First-principles data

Within r2SCAN, P_N in TaMoN (space group P4/nmm, #129) (1 in 8) is found to have a unit cell dimension a of 3.130 Å, a lattice parameter c of 7.894 Å, an average distance from the dopant site to its 6 nearest neighbors of 2.380 Å and a relative change in mean atomic volume of 4.019 %. An ultrathin sheet of Bi2Te3 (space group R-3m, #166) (2 layers) was studied in HSE06@PBE, where its calculated minimum direct band gap equals 0.869 eV. Experiment gives bulk Bi2Te3 (R-3m) a smallest direct gap of 0.18 eV. Within PBE, the (110) facet of gamma-CuBr (6.1 Å film) is found to have an electron affinity of 4.0 eV. Within PBE+D3, the (100) facet of Ga2InAsSb2 (space group I-4m2, #119) (11.0 Å film) is found to have a DOS within ~0.2 eV of EF of 0.383 states/eV per atom. La7Sc (space group P-6m2) was studied in LDA, where its calculated VBM–CBM gap equals 0.0 eV. Within PBEsol, the (100) surface of Zr4CP4 (space group I4/mmm) (4.6 Å film) is found to have a specific surface energy of 0.8 J/m^2. The (10-10) surface of wurtzite AlN (space group P63mc) (8.1 Å film) was studied in HSE06@PBE, where its calculated minimum direct band gap equals 3.923 eV. Experimentally, bulk AlN (P63mc) has a band gap of 5.9 eV. Within rev-vdW-DF2, Ag substituting for Fe in CdI2-type FeBr2 (space group P-3m1) (25% Ag) is found to have a unit cell dimension a of 3.777 Å, a lattice parameter c of 6.137 Å, an average distance from the dopant site to its 6 nearest neighbors of 2.758 Å and a relative change in mean atomic volume of 4.361 %. Within HSE06@PBE, the (10-10) facet of wurtzite GaAs (space group P6_3mc, #186) (3.5 Å film) is found to have a calculated minimum direct band gap of 2.416 eV. In the lab, bulk GaAs (F-43m) shows a band gap of 1.42 eV (298 K, direct). An ultrathin sheet of Zr2Sn2SSe7 (space group Cm, #8) (2 layers) was studied in PBE+D3(BJ), where its workfunction equals 5.9 eV. Within MACE-MPA-0 (machine-learned potential), the (010) surface of Ni2CuAl3 (space group Cmmm) (12.3 Å film) is found to have a specific surface energy of 1.5 J/m^2. The (010) facet of Mg2CdO3 (space group Immm, #71) (6.7 Å film) was studied in PBE, where its IP equals 5.0 eV. WMn2Sn (space group Fm-3m) was studied in PBE, where its unit cell dimension a equals 6.094 Å, its crystal density equals 12.10 g cm⁻³, its mean nearest-neighbour (NN) spacing equals 2.639 Å and its separation of the closest pair of atoms equals 2.639 Å. As measured, WMn2Sn (Fm-3m) has a = 6.317 Å (diffraction). Within PBEsol, the (11-20) surface of TiSiC2 (space group P3m1) (8.1 Å film) is found to have an electron affinity of 3.4 eV. HfSnGe2O8 (space group P2/m, #10) was studied in PBEsol, where its crystal density equals 7.270 g cm⁻³, its mean nearest-neighbour (NN) spacing equals 1.932 Å, its unit cell dimension a equals 4.623 Å, its lattice constant b equals 3.052 Å, its lattice parameter c equals 9.238 Å and its β (conventional cell) equals 91.04 deg. Within SevenNet-0+D3(BJ) (machine-learned potential), the (11-20) facet of Al2O3 (space group R-3, #148) (4.8 Å film) is found to have a specific surface energy of 1.7 J/m^2. Experimentally, Al2O3 (phase not stated) has a mean surface energy of 0.905 J/m² (face). Within PBEsol, AgCuIn4 (space group I422) is found to have a formation energy per atom of 0.0 eV/atom. An ultrathin sheet of CrNbSe3S was studied in HSEsol, where its magnetization M equals 0.5 μB/atom. Within r2SCAN+D3(BJ), Mg substituting for In (next to 1 In and 3 S) in In2Ga2STe3 (space group P3m1) (25% Mg) is found to have an average distance from the dopant site to its 4 nearest neighbors of 2.551 Å and a relative change in mean atomic volume of -1.626 %. An ultrathin sheet of ordered Hf0.6Zr0.4S2 (space group C2/m, #12) (2 layers) was studied in rev-vdW-DF2, where its IP equals 6.6 eV. Neutral Va_Li in LiMnAs (space group P4/nmm, #129) (24-atom cell) was studied in PBEsol, where its DOS within ~0.4 eV of EF equals 0.255 states/eV per atom, its M_tot per cell equals 0.000 Bohr magnetons and its highest spin magnetic moment among all atomic sites equals 3.282 Bohr magnetons. A sheet of Cd2AsBr (space group R3m) (4 layers) was studied in LAK (remark: doubtful), where its workfunction equals 4.6 eV. Sn substituting for In in YScInN3 (space group Imm2) (1 in 5) was studied in PBE, where its unit cell dimension a equals 3.332 Å, its lattice constant b equals 4.754 Å, its lattice parameter c equals 9.944 Å, its average distance from the dopant site to its 6 nearest neighbors equals 2.322 Å and its relative change in mean atomic volume equals -0.127 %. Neutral Va_N (site 2 of 2) in β-Si3N4 (28-atom cell, Si-rich) was studied in PW91 (remark: doubtful: it includes the strain energy of another functional's geometry), where its E_f equals 3.6 eV.